We ran PBEsol on orthorhombic ScHfMg2Ca2Ge4 (space group Amm2) (biaxially strained by +1.6% in the (001) plane) and found that its cell parameter a is 4.162 Å, its length of lattice vector b is 10.41 Å, its lattice parameter c is 9.725 Å, its mass density is 5.065 g/cm^3, its mean NN distance is 2.730 Å and its shortest center-to-vertex distance in the Ge coordination polyhedron is 2.468 Å.
When rhombohedral ordered W0.5Mo0.5S2 (space group R3m) (biaxially strained by +2.4% in the (0001) plane) is calculated with PBE+D3(BJ), the cell parameter a is 3.231 Å, the lattice parameter c is 35.64 Å, the mass density is 6.310 g/cm^3, the mean NN distance is 2.420 Å, the shortest center-to-vertex distance in the S coordination polyhedron is 2.417 Å and the longest S–neighbour distance in the first coordination sphere is 2.424 Å.
When Zn4RhFeO7 (space group P63/mmc) is calculated with PBE+U, the cell parameter a is 3.288 Å and the lattice parameter c is 33.08 Å.
When monoclinic Ge2N2O (space group Cc) (under uniaxial strain of +1% in the [010] direction) is calculated with PBEsol, the cell parameter a is 9.852 Å, the length of lattice vector b is 5.485 Å, the lattice parameter c is 5.926 Å, the mass density is 4.651 g/cm^3, the mean NN distance is 1.815 Å and the shortest center-to-vertex distance in the Ge coordination polyhedron is 1.795 Å.
We ran PBEsol on tetragonal NbHfCN (space group P4/mmm) and found that its cell parameter a is 3.152 Å, its lattice parameter c is 4.512 Å, its mass density is 11.02 g/cm^3, its mean NN distance is 2.228 Å, its shortest center-to-vertex distance in the N coordination polyhedron is 2.228 Å and its longest N–neighbour distance in the first coordination sphere is 2.256 Å.
We ran PBE on cubic ordered Sn0.5Si0.5O2 (space group F-43m) (under 5 GPa pressure) and found that its cell parameter a is 8.061 Å, its mass density is 2.673 g/cm^3, its mean NN distance is 1.649 Å and its avg. NN distance at the Sn site (4 neighbors) is 1.890 Å.
We ran PBEsol on rhombohedral MnMgSSe (space group R3m) (remark: not the ground state) and found that its cell parameter a is 3.732 Å, its lattice parameter c is 18.27 Å, its mass density is 4.301 g/cm^3 and its mean NN distance is 2.608 Å.
We ran rev-vdW-DF2 on hexagonal MoWP2Br2 (space group P-6m2) (under 0.5 GPa pressure) and found that its cell parameter a is 3.220 Å, its lattice parameter c is 12.38 Å, its mass density is 7.495 g/cm^3, its mean NN distance is 2.550 Å, its shortest center-to-vertex distance in the Mo coordination polyhedron is 2.642 Å and its longest Mo–neighbour distance in the first coordination sphere is 2.642 Å.
We ran PBEsol on monoclinic Ni2PdPtGe4 (space group Pm) (biaxially strained by +1% in the (001) plane) and found that its cell parameter a is 5.572 Å, its length of lattice vector b is 3.568 Å, its lattice parameter c is 5.911 Å, its mass density is 10.03 g/cm^3, its mean NN distance is 2.400 Å and its shortest center-to-vertex distance in the Ni coordination polyhedron is 2.375 Å.
We ran PBE+D3(BJ) on hexagonal ReMoSe4 (space group P-6m2) (under 2 GPa pressure) and found that its cell parameter a is 3.231 Å, its lattice parameter c is 12.44 Å, its mass density is 8.828 g/cm^3 and its mean NN distance is 2.521 Å.
In experiments on unstrained CuGaO2 (R-3m), the density is 6.034 g/cm³ (X-ray). We ran rev-vdW-DF2 on orthorhombic copper(I) gallium oxide (space group Cmc21) (biaxially strained by +3% in the (010) plane) and found that its cell parameter a is 3.298 Å, its length of lattice vector b is 5.673 Å, its lattice parameter c is 10.30 Å, its mass density is 5.699 g/cm^3, its mean NN distance is 1.902 Å and its shortest center-to-vertex distance in the O coordination polyhedron is 1.846 Å.
When trigonal SnW3S5Se3 (space group P3m1) (under uniaxial strain of -3% in the [11-20] direction) is calculated with PBE+D3(BJ), the cell parameter a is 3.256 Å, the lattice parameter c is 25.37 Å, the mass density is 7.757 g/cm^3, the mean NN distance is 2.490 Å, the shortest center-to-vertex distance in the W coordination polyhedron is 2.414 Å and the longest W–neighbour distance in the first coordination sphere is 2.540 Å.
As measured, unstrained CoSi2 (cubic, Fm-3m) has a density of 4.95 g/cm³. As measured, unstrained CoSi2 (fluorite, Fm-3m) has a = 5.365 Å (298 K). When fluorite-type cobalt disilicide (space group Fm-3m) (under uniaxial strain of -3% in the [111] direction) is calculated with PBEsol, the cell parameter a is 5.291 Å, the mass density is 5.166 g/cm^3, the mean NN distance is 2.266 Å, the shortest center-to-vertex distance in the Si coordination polyhedron is 2.266 Å, the longest Si–neighbour distance in the first coordination sphere is 2.300 Å and the average strain perpendicular to the loading direction is 0.865 %.
In experiments on Cu3Ca2Ba2HgO8 (P4/mmm), a = 3.85, c = 15.85 Å. When tetragonal Cu3Ca2Ba2HgO8 (space group P4/mmm) is calculated with PBEsol, the cell parameter a is 3.836 Å, the lattice parameter c is 15.87 Å, the mass density is 6.213 g/cm^3 and the mean NN distance is 2.098 Å.
When rhombohedral Cs2TeCl3I3 (space group R3m) is calculated with PBEsol, the cell parameter a is 8.020 Å, the lattice parameter c is 18.93 Å, the mass density is 4.161 g/cm^3 and the mean NN distance is 2.957 Å.
Experimentally, MnCuO2 (crednerite, C2/m) at ambient pressure has a density of 5.34 g/cm³. Experimentally, MnCuO2 (P-1) has a = 2.88 Å (2 K, neutron powder diffraction, on the paper's own axes). When triclinic MnCuO2 (space group P-1) (under 5 GPa pressure) is calculated with PBEsol, the cell parameter a is 2.814 Å, the length of lattice vector b is 2.989 Å, the lattice parameter c is 5.857 Å, the mass density is 5.844 g/cm^3, the mean NN distance is 1.835 Å and the shortest center-to-vertex distance in the O coordination polyhedron is 1.815 Å.
We ran r2SCAN on Pt6AgIn (space group P4/mmm) (+2% biaxial strain in the (110) plane) and found that its cell parameter a is 4.008 Å, its lattice parameter c is 8.110 Å, its mass density is 17.77 g/cm^3, its mean NN distance is 2.777 Å, its shortest center-to-vertex distance in the Ag coordination polyhedron is 2.777 Å and its longest Ag–neighbour distance in the first coordination sphere is 2.890 Å.
We ran PBEsol on NdSb (space group I4/mmm) and found that its cell parameter a is 4.467 Å, its lattice parameter c is 6.304 Å, its mass density is 7.024 g/cm^3 and its mean NN distance is 3.152 Å.
We ran PBE on TaCuS2 (space group P63mc) (+1.5% biaxial strain in the (0001) plane) and found that its cell parameter a is 3.426 Å, its lattice parameter c is 13.20 Å, its mass density is 7.634 g/cm^3, its mean NN distance is 2.319 Å, its shortest center-to-vertex distance in the S coordination polyhedron is 2.211 Å and its longest S–neighbour distance in the first coordination sphere is 2.537 Å.
We ran PBEsol on tetragonal NiAuO2 (space group P-4m2) (under uniaxial strain of +1.2% in the [110] direction) and found that its cell parameter a is 2.925 Å, its lattice parameter c is 11.05 Å, its mass density is 10.10 g/cm^3, its mean NN distance is 1.982 Å, its shortest center-to-vertex distance in the Au coordination polyhedron is 2.144 Å and its longest Au–neighbour distance in the first coordination sphere is 2.151 Å.
When trigonal AlNbTiC (space group P-3m1) (under uniaxial strain of +2.4% in the [0001] direction) is calculated with r2SCAN, the cell parameter a is 3.064 Å, the lattice parameter c is 14.20 Å, the mass density is 5.173 g/cm^3, the mean NN distance is 2.340 Å, the shortest center-to-vertex distance in the Ti coordination polyhedron is 2.115 Å and the longest Ti–neighbour distance in the first coordination sphere is 2.115 Å.
We ran PBE+U on monoclinic VMn6TlO12 (space group C2/m) and found that its cell parameter a is 10.75 Å, its length of lattice vector b is 7.361 Å, its lattice parameter c is 7.628 Å and its β (conventional cell) is 134.3 °.
We ran PBEsol on orthorhombic In2Sc2YN5 (space group Immm) and found that its cell parameter a is 3.288 Å, its length of lattice vector b is 4.674 Å, its lattice parameter c is 16.15 Å, its mass density is 6.403 g/cm^3, its mean NN distance is 2.276 Å and its shortest center-to-vertex distance in the N coordination polyhedron is 2.240 Å.
When orthorhombic SnZrPb2O6 (space group Pmm2) is calculated with PBE, the cell parameter a is 4.149 Å, the length of lattice vector b is 8.247 Å, the lattice parameter c is 4.240 Å, the mass density is 8.246 g/cm^3, the mean NN distance is 2.141 Å and the shortest center-to-vertex distance in the Zr coordination polyhedron is 1.976 Å.
Experimentally, Co6MgGe6 (P6/mmm) has a = 5.071, c = 7.745 Å (diffraction). We ran PBEsol on hexagonal Co6MgGe6 (space group P6/mmm) and found that its cell parameter a is 4.993 Å, its lattice parameter c is 7.624 Å, its mass density is 8.208 g/cm^3 and its mean NN distance is 2.417 Å.
When monoclinic CoIrSi2 (space group P21) (under uniaxial strain of +1.2% in the [001] direction) is calculated with PBE, the cell parameter a is 4.578 Å, the length of lattice vector b is 4.613 Å, the lattice parameter c is 4.681 Å, the mass density is 10.32 g/cm^3, the mean NN distance is 2.377 Å and the shortest center-to-vertex distance in the Si coordination polyhedron is 2.351 Å.
We ran PBE on monoclinic BiTlSSe (space group C2/m) and found that its cell parameter a is 15.29 Å, its length of lattice vector b is 4.231 Å, its lattice parameter c is 7.313 Å, its mass density is 7.450 g/cm^3, its mean NN distance is 2.985 Å and its β (conventional cell) is 98.95 °.
We ran PBE on cubic Si4GeC3 (space group P-43m) (under uniaxial strain of +1% in the [111] direction) and found that its cell parameter a is 4.707 Å, its mass density is 3.520 g/cm^3, its mean NN distance is 2.010 Å, its shortest center-to-vertex distance in the Ge coordination polyhedron is 2.227 Å, its longest Ge–neighbour distance in the first coordination sphere is 2.232 Å and its average strain perpendicular to the loading direction is -0.173 %.
We ran PBEsol on orthorhombic Al4VNbSc2Sb4 (space group C222) and found that its cell parameter a is 9.114 Å, its length of lattice vector b is 9.384 Å, its lattice parameter c is 5.321 Å, its mass density is 6.048 g/cm^3, its mean NN distance is 2.776 Å and its shortest center-to-vertex distance in the Al coordination polyhedron is 2.772 Å.
We ran PBE on hexagonal Tl5Ni9B4 (space group P6/mmm) and found that its cell parameter a is 5.393 Å and its lattice parameter c is 9.952 Å.
In experiments on SrTiO3 (I4/mcm), a = 5.507, c = 7.796 Å (50 K). In experiments on SrTiO3 (Pm-3m), the density is 5.122 g/cm³ (293 K). When tetragonal strontium titanium trioxide is calculated with PBE, the cell parameter a is 5.564 Å, the lattice parameter c is 7.904 Å, the mass density is 4.980 g/cm^3, the mean NN distance is 2.114 Å, the shortest center-to-vertex distance in the Sr coordination polyhedron is 2.673 Å and the longest Sr–neighbour distance in the first coordination sphere is 2.909 Å.
We ran r2SCAN on tetragonal SnCuAg (space group I4mm) (under 16 GPa pressure) and found that its cell parameter a is 3.373 Å, its lattice parameter c is 8.250 Å, its mass density is 10.27 g/cm^3, its mean NN distance is 2.679 Å, its shortest center-to-vertex distance in the Sn coordination polyhedron is 2.661 Å and its longest Sn–neighbour distance in the first coordination sphere is 2.799 Å.